DFT results

compound; symmetry; case; measured; theory; remark; average volume per atom [Å^3/atom]
cadmium zinc sulfide CdZn4S5; I-4m2, tetragonal; biaxially strained by +3% in the (110) plane; -; Stillinger-Weber (force field); -; 21.3
Cd5S3Se2; R3m; -; -; PET-MAD-S 1.6 (machine-learned potential); -; 26.7
Ga8Se5S3; P3m1, trigonal; biaxially strained by -1.5% in the (0001) plane; -; PBE+D3(BJ); -; 22.8
Ba3SrZr2Nb2O12; I4mm; -; -; PET-OMAD-S (machine-learned potential); -; 14.0
hafnium titanium oxide HfTi3O8; Cmmm, orthorhombic; biaxially strained by +0.5% in the (001) plane; -; PBEsol; -; 10.9
Ti3WIrCu5; Amm2; -; -; LDA; -; 13.1
L11 NiCu; -; biaxially strained by -2.4% in the (0001) plane; -; PBEsol; -; 10.5
boron monophosphide; P-6m2, hexagonal; -; BP (F-43m): volume 11.68 Å³/atom (diffraction); MACE-MPA-0 (machine-learned potential); -; 10.8
Sn4Si4C5Ge3; P3m1, trigonal; pressure: 3 GPa; -; rev-vdW-DF2; -; 16.7
rhodium iridium oxide RhIrO4; Pmn21, orthorhombic; +2.25% uniaxial strain parallel to [100]; -; MACE-MPA-0 (machine-learned potential); -; 11.1
body-centered cubic molybdenum; -; -; volume 15.59 Å³/atom (diffraction); PBE; -; 15.8
Ag-In-Sn compound Ag2InSn; P3m1, trigonal; biaxially strained by +0.8% in the (0001) plane; -; PBEsol; -; 21.2
iron cobalt boride FeCo3B4; Pm, monoclinic; -; -; PBEsol; -; 7.6
Fe5Co3Pd2; P4/mmm; -; -; PET-OMat-S (machine-learned potential); -; 12.4
tungsten molybdenum selenide WMoSe4; P-6m2, hexagonal; -; -; rev-vdW-DF2; -; 20.6
Heusler Co2MnGa; Fm-3m, cubic; -0.75% uniaxial strain parallel to [110]; -; PBE; -; 11.6
AuTe2I; Pmma, orthorhombic; -; volume 30.24 Å³/atom (diffraction); SCAN; -; 31.2
tin(IV) oxide; P3221, trigonal; -; SnO2 (P42/mnm): volume 11.92 Å³/atom (diffraction); PET-OMat-S (machine-learned potential); -; 18.0
rorisite (CaFCl); -; pressure: 2.5 GPa; CaFCl (P4/nmm) at ambient pressure: volume 17.23 Å³/atom (diffraction); PBE; -; 17.1
GeSi5N8; Pm, monoclinic; -0.8% uniaxial strain parallel to [100]; -; GFN1-xTB (tight binding); -; 11.5
Mn-Ag-Cu compound Mn3Ag2Cu5; P4/mmm, tetragonal; -; -; PBEsol; -; 13.2
cubic barium metatitanate; -; pressure: 6 GPa; BaTiO3 (Pm-3m) at ambient pressure: volume 12.89 Å³/atom (diffraction); PET-MAD-S 1.6 (machine-learned potential); -; 12.3
tantalum niobium nitride TaNbN2; P3m1, trigonal; pressure: 10 GPa; -; PBEsol; -; 12.3
KCdCl3; Pm-3m; -; -; vdW-DF-cx; -; 27.3
diniobium pentoxide; Pbam, orthorhombic; -; Nb2O5 (C2/c): volume 11.91 Å³/atom (diffraction); PBEsol; -; 17.3
Ti-Mo-Al compound TiMoAl6; P4/mmm, tetragonal; +2% uniaxial strain parallel to [001]; -; EAM (force field); doubtful: it relaxed to a cell whose proportions differ from the given one's by over 8%; 17.1
Pb2ZrTiO6; R3m; -; -; PBEsol; -; 13.3
tantalum vanadium oxide TaVO5; Pm, monoclinic; pressure: 9 GPa; TaVO5 (Pnma) at ambient pressure: volume 16.19 Å³/atom (diffraction); LDA; -; 10.9
rubidium potassium gold sulfide RbKAu6S4; Cm, monoclinic; -; -; PBE; -; 29.1
Ta3SeI7; P63mc, hexagonal; pressure: 8 GPa; -; PET-MAD-S 1.6+D3(BJ) (machine-learned potential); -; 26.3
Hf2SiGeO8; Imm2, orthorhombic; -; -; PBEsol; -; 10.6
sodium mercury antimonide NaHgSb; P63/mmc, hexagonal; -; -; PBE; -; 30.6